Benchmark for CuBr2 (C2/m)

### Static dielectric constant
| source | value | notes |
|---|---|---|
| r2SCAN+rVV10 and HSE06 | 7.06 | calculated |
| lab | 8.1 | single crystal, along c, 80 K, capacitance at 100 kHz |

### Density
| source | value | notes |
|---|---|---|
| r2SCAN meta-GGA | 4.53 g/cm³ | calculated |
| PBE+D3(BJ) | 5.038 g/cm³ | calculated |
| rev-vdW-DF2 | 4.97 g/cm³ | calculated |
| r2SCAN+rVV10 | 4.93 g/cm³ | calculated |
| HSE06+D3 | 5.05 g/cm³ | calculated |
| r2SCAN+D3(BJ) | 5.027 g/cm³ | calculated |
| r2SCAN+U+rVV10 | 4.94 g/cm³ | calculated |
| r2SCAN+D4 | 4.85 g/cm³ | calculated |
| lab | 4.77 g/cm³ | monoclinic, 298 K |
| lab | 4.71 g/cm³ | 293 K |

### Cohesive energy
| source | value | notes |
|---|---|---|
| r2SCAN+rVV10 | 2.79 eV/atom | calculated |
| r2SCAN meta-GGA | 2.63 eV/atom | calculated |
| lab | 2.27 eV per atom | heats of formation |
| lab | 169 kcal/mol, or 2.443 eV per atom | 298 K |